π-thulium orthoborate | DFT (r2SCAN) | volume per atom: 10.4 Å³ per atom [experiment: TmBO3 (P63/mcm): volume 10.88 Å³/atom (diffraction)]
tetragonal BaOs2P2(001) surface (I4/mmm, no. 139) | DFT (r2SCAN) | E_surf: 0.74 J m-2
orthorhombic LaNi4In (Cmmm, no. 65) | DFT (r2SCAN) | formation energy from the elements: -0.28 eV per atom
hexagonal strontium digallide (P6/mmm, no. 191) | DFT (r2SCAN) | magnetic moment per atom: 0.00 Bohr magnetons per atom
tetragonal Ta2As (P4/nmm, no. 129) | DFT (r2SCAN) | magnetic moment per atom: 0.00 Bohr magnetons per atom
rhombohedral Tl3BS3 (R3m, no. 160) | a search for surface states (r²SCAN+rVV10) | calculated combined extension of occupied and unoccupied surface states into the gap: 0.00 eV | calculated band gap narrowing due to occupied surface states: 0.00 eV | calculated in-gap extent of unoccupied surface states below the bulk CBM: 0.00 eV
trigonal Cs2LiScCl6 (P-3m1, no. 164) | hybrid DFT (HSE06) | calculated electronic band gap: 5.47 eV
trigonal BaSrMg4Sb4 (P-3m1, no. 164) | hybrid DFT (HSE06) | calculated electronic band gap: 1.39 eV
LiCoAs (P4/nmm) | r²SCAN+rVV10 | calculated density: 5.64 g/cm3 | decomposition energy (negative if stable): 9 meV per atom | atomisation energy per atom: 3.68 eV per atom | total DOS at the Fermi energy: 0.59 per eV per atom
BaNiAs (Pnma) | DFT (r2SCAN) | calculated electronic band gap: 0.00 eV
ScInF6 (R-3) | DFT (r2SCAN) | hole effective mass in the lightest direction: 6.63 m₀ | mh* along the heaviest direction: 9.83 m₀ | density of states effective mass of holes mdh: 15.48 m₀ | vertical energy spacing from the valence band edge to the next band below: 0.00 eV | minimum splitting between the top two valence bands near the VBM: 0.00 eV | energy separation between the VBM and the opposite-spin valence band edge: 0.00 eV
NdRhSn3 (I4mm) | a learned potential, on a structure that the potential relaxed and DFT didn't | V_MLIP (MLIP-relaxed geometry, not DFT-relaxed): 23.82 Å³ per atom | energy of formation ΔEf from a machine-learned interatomic potential at the geometry optimized with that potential rather than DFT: -0.642 eV per atom | ML-potential decomposition energy (negative if stable, structure relaxed by the potential and not by DFT): 90 meV per atom
CsThNi4Ge4 (P4/mmm) | r²SCAN+rVV10 | largest local moment: 0.11 μB | magnetization: 0.05 T | abs((N_↑ − N_↓)/(N_↑ + N_↓)) at EF: 17 % | ferromagnetic stabilization energy relative to the lowest competing magnetic order: 1 meV per magnetic atom
β-zirconium chloronitride | r²SCAN+D4 | magnetic moment per atom: 0.00 Bohr magnetons per atom
hexagonal Li3Mg2SbTe2 (P6_3mc, no. 186) | DFT (r2SCAN) | volume per atom: 26.5 Å³ per atom
Si: silicon with 2 C and 2 O added, structure 09bd6a | Our DFT code (PBEsol) | E − E_initial: 1.56 eV
Pb8O5(AsO4)2 (C2/m) | hybrid DFT (HSE06) | calculated minimum direct band gap: 3.35 eV
hexagonal TmPtP (P-6m2, no. 187) | DFT (r2SCAN) (remark: 4f moments left out) | magnetic moment per atom: 0.00 Bohr magnetons per atom
tetragonal NaRuAs(001) surface (P4/nmm, no. 129) | r²SCAN+rVV10 | E_surf: 0.38 J m-2
tetragonal BaPbP(001) surface (P4/nmm, no. 129) | DFT (r2SCAN) | workfunction: 2.97 eV
4H-SiC with aluminum doping of 10^20.7 cm⁻³ for a growth temperature of 1200 °C and an anion share of 1 | VASP (PBEsol with hybrid band edges) | log10 of the free hole concentration p in cm⁻³: 16.50 | log₁₀ of the charge carried by compensating defects in e per cm³: 20.23 | chemical-potential supersaturation: 0.899 eV
Pb2LaF7 (Cm) | DFT (r2SCAN) | magnetic moment per atom: 0.00 Bohr magnetons per atom
orthorhombic thulium tritelluride (Cmcm, no. 63) | rev-vdW-DF2 | volume per atom: 29.3 Å³ per atom [experiment: volume 28.79 Å³/atom (300 K, diffraction)]
calcite calcium carbonate, ion: Ca, by: vacancy, directions: 3 | r²SCAN (on a learned potential's structures, which DFT didn't relax again where its forces were small, with any size correction from that potential's own relaxations) | 3D percolation barrier for vacancy-mediated Ca migration: 1.33 eV